Sn3PtS6Se2 [P3m1] by HSE06+D3(BJ) (remark: doubtful: it includes the strain energy of another functional's geometry) → formation energy -0.5 eV atom⁻¹
Mg2GaBiO6 [R3] by vdW-DF2 → lowest zone-center optical phonon frequency (negative if imaginary) 159.2 cm-1
V4W [R-3m] by r2SCAN → length of lattice vector a 4.279 Å, unit-cell parameter c 13.08 Å, ρ 9.310 g/cc, mean nearest-neighbor separation 2.590 Å, shortest V–neighbor distance in the first coordination shell 2.588 Å, longest V bond length in the first coordination shell 3.040 Å
Hf5SnN8 [F-43m] by PET-OMAD-S (machine-learned potential) → cell volume per atom 13 Å³ per atom
AlW4 [I4/m] by PET-OMat-S (machine-learned potential) → elastic tensor component C44 140.7 GPa, Poisson's ratio ν_H in the Hill approximation 0.309, polycrystalline P-wave velocity 4.987 km s⁻¹, aggregate shear-wave velocity V_S 2.622 km s⁻¹, θ_D from elastic constants 347.1 K
Ba3ZnAs2O [P4/mmm], at 2 GPa by PET-MAD-S 1.6 (machine-learned potential) → cell volume per atom 31 Å³ per atom
MnCo4Pt [P2/m], +4.5% uniaxial strain along [100], other dimensions held by PBEsol (remark: doubtful) → total energy per atom referenced to zero strain 26.94 meV/atom
Lu2CN2O2 [P-3m1] by PBEsol (remark: without LO-TO splitting) → top zone-centre optical mode 2140 cm-1
Ti5Rh3 [P4/mmm] by MACE-MPA-0 (machine-learned potential) → G_Hill 63.59 GPa, isotropic Young's modulus in the Voigt–Reuss–Hill (VRH) scheme 171.7 GPa, elastic tensor component C11 270.1 GPa, elastic tensor component C12 150.7 GPa, elastic tensor component C13 152.6 GPa, elastic tensor component C33 262.9 GPa
MgCdZn2S4 [I-42m] by PET-OMAD-S (machine-learned potential) → elastic tensor component C44 32.15 GPa, Poisson's ratio ν_H in the Hill approximation 0.340, polycrystalline P-wave velocity 5.035 km s⁻¹, aggregate shear-wave velocity V_S 2.478 km s⁻¹, θ_D from elastic constants 298.8 K
BST50 [P4mm] by PBEsol → effective mass of electrons 0.57 m0
Mn3Sn2Se2 [R-3m], spins ferromagnetic by r2SCAN → net spin moment 1.1 μB per atom
krypton [Im-3m], at 4 GPa by HISS → calculated E_g^dir 9.610 eV; vs lab value: Kr (Fm-3m) at ambient pressure: band gap 11.6 eV (exciton series limit in absorption and reflection)
CsVAs2O7 [C2], +4.5% biaxial strain in the (010) plane, other dimensions held by HSE06 → calculated energy gap 3.4 eV
C5H12N2S [P21/c], at 0.5 GPa by r2SCAN+D3(BJ) (remark: doubtful: two programs disagree under rVV10) → unit-cell parameter c 7.940 Å, volume change -4.355 %
AlB2-type NbB2 [P6/mmm], +1.5% shear strain between [11-20] and [0001] by r2SCAN → mean nearest-neighbor separation 2.003 Å, shortest B–neighbor distance in the first coordination shell 1.792 Å, longest B bond length in the first coordination shell 1.792 Å
NiAu8 [I4/mmm], +2% uniaxial strain along [100] by r2SCAN → N(E) within ~0.2 eV of E_F 0.373 states/eV per atom, total energy per atom referenced to zero strain 1.126 meV/atom, uniaxial stress (tension positive) 0.907 GPa
V2PdCu [P4/mmm] by HSEsol → compression modulus 217 GPa
In2Al3P5 [R3m] by GFN1-xTB (tight binding) → cell volume per atom 23 Å³ per atom
MnCoPtAl [F-43m], +0.5% biaxial strain in the (110) plane by TPSS → calculated energy gap 0.0 eV
Ir7Ni5 [Pmm2], on the lattice of Co7Ni5 by PBEsol → mean nearest-neighbor separation 2.383 Å, Ir-site bond length averaged over the 12 nearest neighbours 2.471 Å
MgHfPtZn [P42/mmc], +3.6% biaxial strain in the (001) plane by WC → N(E) within ~0.2 eV of E_F 0.441 states/eV per atom
Mg3WNi12 [P4/mmm] by EAM (force field) (remark: doubtful: it relaxed to a cell whose proportions differ from the given one's by over 8%) → cell volume per atom 14 Å³ per atom
Rh2Ag [P-3m1] by vdW-DF2 → calculated energy gap 0.0 eV